DFT results

Formula; Symmetry; Case; Method; Remark; Result; experiment
Sn2AsBr; Amm2; -; rev-vdW-DF2; -; volume 27.8 A^3/atom; -
LiTaO3; Pm-3m; -; PET-OMat-S (machine-learned potential); -; volume 12.4 A^3/atom; LiTaO3 (R3c): volume = 10.56 Å³/atom (diffraction)
Fe3AlGe; Pm-3m; -; LAK; -; net spin moment 1.32 μB per atom; -
MoFeGe; P-62m; -; PET-OMat-S (machine-learned potential); not the ground state; C44 79.73 GPa; -
LiCaSb; P4/nmm; +3% (001) biaxial strain, out-of-plane dimension fixed; GW (G₀W₀@PBE); -; calculated bandgap energy 1.84 eV; -
GeSi2N4; R3m; +2.4% biaxial strain in the (11-20) plane; GFN1-xTB (tight binding); -; calculated bandgap energy 2.29 eV; -
La2MnSnO6; C2/m; +1% [100] uniaxial strain; DFT-PBEsol; -; "longest Sn bond length in the first coordination shell 2.086 angstrom; avg. transverse strain εT -0.298 %"; -
LiCaN; Pnma; +2% biaxial strain parallel to (001); DFT-PBEsol; -; "energy difference ΔE with respect to the unstrained lattice 4.563 meV per atom; mean in-plane stress σ∥ (positive = tensile) 2.811 GPa"; -
SrZnNF; P4/nmm; -; DFT-PBEsol; -; static dielectric constant ε0 32.7; -
W2Mo3; C2/m; +2% [001] uniaxial strain; PET-OMAD-S (machine-learned potential); -; "energy difference ΔE with respect to the unstrained lattice 4.678 meV per atom; stress along the uniaxial loading direction (positive for tension) 4.653 GPa"; -
Ni2NBr; P3m1; -; MS2; doubtful: it includes the strain energy of another functional's geometry; formation energy per atom 0.43 eV atom⁻¹; -
Pd2Ni2GeSi3; Pm; +1% biaxial strain in the (001) plane; DFT-PBEsol; -; "near-Fermi-level density of states (DOS, window half-width ≈ 0.2 eV) 0.316 states/eV per atom; energy difference ΔE with respect to the unstrained lattice 1.963 meV per atom; mean in-plane stress σ∥ (positive = tensile) 2.355 GPa"; -